Calculated properties

Calculations on calcium chloride (CaCl₂) (#166) with MACE-MPA-0+D3(BJ) (machine-learned potential) yield a volume per atom of 27 Å3/atom. Experiment gives CaCl2 (Pnnm) a volume of 28.09 Å³/atom (diffraction).